## KCrO2 (R-3m)
PET-OMat-S (machine-learned potential) results
remark: not the ground state; without LO-TO splitting
maximum zone-center phonon frequency (no LO-TO splitting): 523 cm⁻¹

## monoclinic NbTaSb2O10 (Pm)
PET-OMat-S+D3(BJ) (machine-learned potential) results
remark: without LO-TO splitting
maximum zone-center phonon frequency (no LO-TO splitting): 955 cm⁻¹

## wurtzite mercury selenide
SevenNet-0 (machine-learned potential) results
remark: without LO-TO splitting
maximum zone-center phonon frequency (no LO-TO splitting): 157 cm⁻¹
measured: HgSe (F-43m): highest zone-centre phonon 133 cm⁻¹ (90 K, Raman scattering)

## zinc-blende GaAs (F-43m), +3% biaxial strain in the (001) plane, other dimensions held
r²SCAN results
remark: without LO-TO splitting
maximum zone-center phonon frequency (no LO-TO splitting): 247 cm⁻¹
measured: unstrained GaAs (F-43m): highest zone-centre phonon 267.5 cm⁻¹ (zone-centre TO phonon)